DFT results

With r2SCAN+rVV10, we obtain for K3V5O14 (P-1) a volume of 15.5 Å3/atom. When K3V5O14 (P31m) is measured, the volume is 14.72 Å³/atom (100 K, diffraction). With r2SCAN+rVV10, we obtain for GaKTe₂ (I4/mcm) a volume of 31.4 Å3/atom. With HSE, we obtain for zincblende CdSe a volume of 29.0 Å3/atom. Experimentally, CdSe (P63mc) has a volume of 28.05 Å³/atom (diffraction). With r2SCAN+rVV10, we obtain for TlGa2I3 (P21/m) a volume of 34.2 Å3/atom.